DFT results

Task: estimate the PBE+U result for the lithium thallium chromium fluoride Li3TlCr2F12 (space group P-3, trigonal).
Answer: largest spin moment on one atom 2.910 μB

Q: What does PBEsol give for the bismuth antimonide Bi2Sb (space group C2/m, monoclinic) (+2% uniaxial strain along [001])?
A: The energy relative to the unstrained cell is 0.499 meV/atom and the uniaxial stress, positive in tension is 0.152 GPa.

Q: What does CHGNet 0.3.0 (machine-learned potential) give for the cobalt gallium germanide Co4GaGe3 (space group R3, rhombohedral)?
A: The volume is 12.5 Å³/atom.

Q: What does r2SCAN give for an atomically thin sheet of aluminum nitride AlN?
A: The mean distance to the nearest neighbour is 1.792 Å, the height between the outermost atoms is 0.000 Å, the lattice constant a is 3.104 Å and the mean distance from the Al site to its 3 nearest neighbours is 1.792 Å.

Task: estimate the HSE06@PBE result for an atomically thin sheet of indium aluminum gallium sulfide In3Al2GaS6.
Answer: theoretical band gap 2.96 eV

Task: estimate the PET-OMAD-S (machine-learned potential) result for the niobium platinum silicide NbPt2Si3 (space group Pmc21, orthorhombic).
Answer: energy of formation -0.73 eV/atom

Q: What does r2SCAN give for the zirconium titanium niobium nitride ZrTi3NbN5 (space group I4mm, tetragonal) (-1.5% biaxial strain in the (001) plane)?
A: The volume is 10.1 Å³/atom.

Task: estimate the PBEsol result for Pb2ZrNbO6 (space group P4mm).
Answer: density of states within about 0.2 eV of the Fermi level 0.436 states/eV per atom

Q: What does r2SCAN give for the magnesium vanadium gallium oxide Mg2VGaO5 (space group Cc, monoclinic)?
A: The theoretical gap between filled and empty bands at the mesh's k-points, which can be wider than the band gap (0 if under 0.1 eV) is 0.29 eV.

Task: estimate the PBE result for the Ni-Ag-Sn compound Ni2AgSn (space group Fm-3m, cubic).
Answer: density 9.655 g/cm³, mean distance to the nearest neighbour 2.678 Å, lattice constant a 6.185 Å and mean distance from the Ag site to its 8 nearest neighbours 2.678 Å

Task: estimate the HSE06 result for ordered Cd0.5Hg0.5Te (space group P-4m2, tetragonal) (at 4 GPa).
Answer: theoretical smallest direct gap 0.875 eV

Q: What does PBEsol give for the copper chromium oxide CuCrO2 (space group C2/m, monoclinic)?
A: The largest spin moment on one atom is 2.551 μB.
Measurements on CuCrO2 (R-3m) find an ordered moment of 2.8 μB (for Cr, give or take 0.2, the largest moment of an elliptical helix, at 5 K, by neutron diffraction, on a single crystal).

Task: estimate the MACE-MPA-0+D3(BJ) (machine-learned potential) result for MoSSe (space group P-3m1) (-4.5% biaxial strain in the (0001) plane).
Answer: energy relative to the unstrained cell 77.47 meV/atom and mean in-plane stress, positive in tension -15.71 GPa

Q: What does r2SCAN give for LiAu (space group Pm-3m) (on the lattice of LiHg)?
A: The theoretical band gap is 0.00 eV.

Q: What does PBE give for anatase TiO2 (space group I41/amd) (+1.2% biaxial strain in the (001) plane)?
A: The strain normal to the (001) plane is -1.684 %.

Task: estimate the r2SCAN+rVV10 result for the titanium tantalum niobium nitride TiTaNb5N7 (space group I4mm, tetragonal).
Answer: density of states within about 0.4 eV of the Fermi level 0.417 states/eV per atom